{"compound": "CuNi3", "space_group": "P4/mmm", "method": "r2SCAN+SOC", "D(E) averaged from about 0.2 eV below to about 0.2 eV above EF [states/eV per atom]": 0.997, "largest on-site spin moment [Bohr magnetons]": 0.729, "largest absolute orbital contribution to an atom's magnetic moment [Bohr magnetons]": 0.047}
{"compound": "Al2Se5", "space_group": "I4/m", "system": "+0.5% biaxial strain in the (001) plane", "method": "r2SCAN+D3(BJ)-ATM", "remark": "without LO-TO splitting", "highest phonon wavenumber at q = 0 (without LO–TO splitting) [cm^-1]": 419}
{"compound": "CoNiCuSn2", "space_group": "P3m1", "system": "-1% biaxial strain in the (11-20) plane", "method": "CHGNet 0.3.0 (machine-learned potential)", "cell volume per atom [Å³ per atom]": 16.0}
{"compound": "In4ZnPd", "space_group": "P4/mmm", "method": "r2SCAN", "cell parameter a [Å]": 4.538, "lattice parameter c [Å]": 6.511, "calculated density [g cm⁻³]": 7.816, "avg. NN distance rNN [Å]": 2.779}
{"compound": "Ni2Al", "space_group": "Fd-3m", "method": "SevenNet-0 (machine-learned potential)", "formation energy [eV per atom]": -0.29}
{"compound": "TaScCa2O6", "space_group": "P4/mmm", "method": "HSE06", "cell volume per atom [Å³ per atom]": 12.9}
{"compound": "AgPd2W", "space_group": "P4/mmm", "method": "TPSS", "D(E) averaged from about 0.2 eV below to about 0.2 eV above EF [states/eV per atom]": 0.476, "average band velocity magnitude at EF [10⁵ m/s]": 5.513}
{"compound": "ZnPb3Se2Te2", "space_group": "R3m", "method": "PBEsol", "cell volume per atom [Å³ per atom]": 28.2}
{"compound": "SnO (tin monoxide)", "space_group": "Pmn21", "system": "-1% biaxial strain in the (001) plane", "method": "rVV10", "remark": "without LO-TO splitting", "highest phonon wavenumber at q = 0 (without LO–TO splitting) [cm^-1]": 467}
{"compound": "ordered Ge0.75Sn0.25", "space_group": "P-4m2", "method": "HSE06", "calculated E_gap [eV]": 0.00}
{"compound": "CdRb2F2Br2", "space_group": "I4/mmm", "method": "SevenNet-0 (machine-learned potential)", "arithmetic mean of the Voigt and Reuss shear moduli [GPa]": 6.91, "Hill-averaged Young's modulus [GPa]": 18.25, "c11 [GPa]": 38.20, "c12 [GPa]": 21.84, "c13 [GPa]": 5.79, "c33 [GPa]": 22.01}
{"compound": "HfMoGe", "space_group": "Pnma", "system": "+1% biaxial strain in the (010) plane", "method": "r2SCAN+SOC", "cell volume per atom [Å³ per atom]": 17.2}
{"compound": "Zr4Ta4Si3Ge", "space_group": "Amm2", "method": "r2SCAN+D3(BJ)-ATM", "calculated E_gap [eV]": 0.00}
{"compound": "Au10ZnAg", "space_group": "C2/m", "method": "HSE03", "cell volume per atom [Å³ per atom]": 17.4}
{"compound": "GaCu2Ag4", "space_group": "I4/mmm", "method": "PBEsol", "c33 [GPa]": 115.8, "c44 [GPa]": 68.37, "isotropic Poisson ratio (VRH)": 0.370, "polycrystalline P-wave velocity [km s⁻¹]": 4.106, "transverse acoustic velocity vT in polycrystalline form [km s⁻¹]": 1.867, "elastic-constant Debye temperature TD [K]": 248.3}
{"compound": "AgZn3InS5", "space_group": "P1", "system": "at 1 GPa", "method": "PBEsol", "remark": "doubtful", "low-frequency dielectric constant": 9.5}
{"compound": "1T-niobium disulfide", "space_group": "P-3m1", "method": "r2SCAN+D3(BJ)", "cell parameter a [Å]": 3.371, "lattice parameter c [Å]": 5.892, "calculated density [g cm⁻³]": 4.498, "avg. NN distance rNN [Å]": 2.473, "average distance between S and its 3 nearest neighbours [Å]": 2.473, "observed": "NbS2 (P-3m1): a = 3.42, c = 5.938 Å (film, 293 K, synchrotron powder XRD); NbS2 (rhombohedral, R3m): density 4.4 g/cm³ (298 K)"}
{"compound": "ZnBe3S2Se2", "space_group": "R3m", "method": "HSE06+BSE", "n(589 nm) with excitonic effects": 2.469}
{"compound": "GaHfSc2", "space_group": "P4/mmm", "method": "optB86b-vdW", "D(E) averaged from about 0.2 eV below to about 0.2 eV above EF [states/eV per atom]": 0.938, "average band velocity magnitude at EF [10⁵ m/s]": 2.788}
{"compound": "BiNiHf", "space_group": "F-43m", "system": "-3% biaxial strain in the (110) plane", "method": "HSE06", "lowest q = 0 optical phonon frequency ν_opt (minus sign if imaginary) [cm^-1]": 131.7}
{"compound": "Bi2As2STe5", "space_group": "R3m", "method": "r2SCAN+rVV10", "lowest q = 0 optical phonon frequency ν_opt (minus sign if imaginary) [cm^-1]": 15.18}
{"compound": "Li2ClI", "space_group": "I-42d", "system": "+3% biaxial strain in the (001) plane", "method": "LDA", "energy difference ΔE with respect to the unstrained lattice [meV atom⁻¹]": 1.862, "mean in-plane stress σ∥ (positive = tensile) [GPa]": 0.365}
{"compound": "BaO (barium oxide)", "space_group": "P63/mmc", "system": "started as wurtzite", "method": "PBEsol", "remark": "without LO-TO splitting", "highest phonon wavenumber at q = 0 (without LO–TO splitting) [cm^-1]": 253, "observed": "BaO (Fm-3m): highest zone-centre phonon 146 cm⁻¹ (infrared TO mode)"}
{"compound": "GaMnV", "space_group": "I4mm", "system": "-1.5% uniaxial strain along [001]", "method": "r2SCAN", "D(E) averaged from about 0.2 eV below to about 0.2 eV above EF [states/eV per atom]": 0.967, "average band velocity magnitude at EF [10⁵ m/s]": 2.373, "energy difference ΔE with respect to the unstrained lattice [meV atom⁻¹]": 1.767, "uniaxial stress (tension positive) [GPa]": -3.010}
{"compound": "8H-silicon carbide", "space_group": "P63mc", "system": "+3% uniaxial strain along [0001]", "method": "LDA", "calculated min. direct gap [eV]": 2.792, "observed": "unstrained SiC (3C, F-43m): smallest direct gap 6.0 eV (298 K)"}
{"compound": "TiNbCr4", "space_group": "F-43m", "method": "MS-B86bl", "formation energy [eV per atom]": 0.01}
{"compound": "ordered TaW0.5Mo0.5P2", "space_group": "P3m1", "method": "HSE06", "remark": "doubtful: it includes the strain energy of another functional's geometry", "formation energy [eV per atom]": -0.78}
{"compound": "NiIr5", "space_group": "P4/mmm", "method": "PET-OMat-S (machine-learned potential)", "cell volume per atom [Å³ per atom]": 13.9}
{"compound": "Sc3ZrSb2", "space_group": "P-4m2", "method": "HSE06", "D(E) averaged from about 0.2 eV below to about 0.2 eV above EF [states/eV per atom]": 0.542}
{"compound": "SnAu2Ba2", "space_group": "Immm", "method": "PBEsol", "D(E) averaged from about 0.2 eV below to about 0.2 eV above EF [states/eV per atom]": 0.339, "arithmetic mean of the Voigt and Reuss shear moduli [GPa]": 20.07, "Hill-averaged Young's modulus [GPa]": 52.90, "isotropic Poisson ratio (VRH)": 0.318, "polycrystalline P-wave velocity [km s⁻¹]": 2.892, "transverse acoustic velocity vT in polycrystalline form [km s⁻¹]": 1.494}
{"compound": "InCdPTe", "space_group": "R3m", "method": "r2SCAN", "remark": "doubtful: the gap is so narrow that the bands may be inverted", "electron effective mass m* [m_e]": 0.04}
{"compound": "MgBi2O6", "space_group": "P42/mnm", "system": "+3% uniaxial strain along [001]", "method": "PBEsol", "cell volume per atom [Å³ per atom]": 12.9}